First-principles data

Formula & Space group & System & Functional & V/N [Å^3/atom] & experiment \\
\hline
trigonal Au-In compound Au$_{3}$In$_{2}$ & P$\bar{3}$m1 & - & PBEsol & 20.7 & - \\
orthorhombic O6 Pb2 Si1 Zr1 & Amm2 & - & r2SCAN & 13.4 & - \\
hexagonal manganese selenide (MnSe) & P6$_{3}$/mmc & uniaxial strain ∥ [0001]: +1% & PBEsol & 17.8 & unstrained MnSe (P63mc): volume = 24.70 Å³/atom (diffraction) \\
orthorhombic As1 Bi1 Ga1 In1 & Pmm2 & - & PBEsol & 29.8 & - \\
trigonal Ru-Rh-Al compound Ru$_{2}$RhAl$_{3}$ & P$\bar{3}$m1 & - & SevenNet-l3i5 (machine-learned potential) & 13.5 & - \\
orthorhombic manganese(III) phosphate (MnPO$_{4}$) & Cmcm & (001) biaxial strain, ε = -2% & SevenNet-0 (machine-learned potential) & 11.1 & - \\
rhombohedral BTO & - & (0001) biaxial strain, ε = +1% & PET-MAD-S 1.6+D3(BJ) (machine-learned potential) & 13.1 & unstrained BaTiO3 (R3m): volume = 12.84 Å³/atom (diffraction) \\
Cd2GeSiO6 & R3 & - & PBEsol & 10.8 & - \\
Ba3ZrTi2O9 & P4mm & -2.4% biaxial strain in the (001) plane & PBEsol & 13.2 & - \\
trigonal Ca-Mg-Bi compound CaMg$_{2}$Bi$_{2}$ & P$\bar{3}$m1 & - & PET-OMAD-S+D3(BJ) (machine-learned potential) & 27.9 & volume = 29.57 Å³/atom (173 K, diffraction) \\
rutile tungsten dioxide & - & - & r2SCAN & 11.1 & WO2 (P21/c): volume = 11.09 Å³/atom (diffraction) \\
orthorhombic vanadium tungsten carbide VWC & Pmn2$_{1}$ & uniaxial strain ∥ [100]: -0.8% & PBEsol & 11.5 & - \\